DFT-r2SCAN gives Hf₅Mn₃Ir₂ (#166) (element: H) a calculated E_g (H-filled) of 0.00 eV.
r2SCAN+rVV10 predicts that PbZrO3 (R3c) has a magnetic moment of 0.00 μB/atom.
DFT-r2SCAN predicts that Mn₂Cu₃Ge (#194) has a mass density of 7.70 g/cm³, a formation energy with respect to competing phases of -21 meV atom⁻¹, a cohesive energy of the solid of 3.79 eV atom⁻¹ and a DOS at E_F of 0.34 per eV per atom.
DFT-PBE predicts that ThCr2Si2-type SmIr₂Si₂ has a V/N of 17.0 Å³ per atom.
r2SCAN+U predicts that CrMoF7 (C2/c) has a magnetic moment of 0.00 μB/atom.
r2SCAN+D4 predicts that BiAl₂I₇ (#11) has a ΔE_f of -0.60 eV atom⁻¹.
DFT-r2SCAN predicts that W₄MoC₅ (#187) has a ΔE_f of -0.17 eV atom⁻¹.
DFT-PBE gives LiLaPtPb (#216) a V/N of 22.1 Å³ per atom.
r2SCAN, at 300 K with vibrations predicts that NaBaTa2O6 (P4/mmm) has a V(300 K) from r2SCAN with phonon contributions of 13.14 Å³ per atom.
DFT-r2SCAN predicts that LiVO₃ (#15) has a ΔE_f of -2.47 eV atom⁻¹.
r2SCAN+rVV10 gives Tl₂HfSnSe₄ (#15) a V/N of 27.4 Å³ per atom.
DFT-r2SCAN gives Co₃H (#164) a V/N of 8.8 Å³ per atom.
DFT-r2SCAN gives Eu₃Ni₁₃B₂ (#191) a ΔE_f of -0.23 eV atom⁻¹.
r2SCAN+rVV10 gives CuCl2 (C2/c) a V/N of 20.3 Å³ per atom. Experimentally, CuCl2 (C2/m) has a volume of 21.92 Å³/atom (diffraction).
a learned potential gives Ni3Si (Pm-3m) a minimum MLIP antisite pair formation energy (cells relaxed with the MLIP, not with DFT) of 1.57 eV and a ΔE of the lowest-energy other atomic arrangement vs. the reference crystal by machine-learning force field (minimal cells, or any cell if clearly more stable than the reference, MLFF-relaxed and not DFT-relaxed) of 43 meV atom⁻¹.
DFT-PBE gives Ta₂BeB (#38) a magnetic moment of 0.00 μB/atom.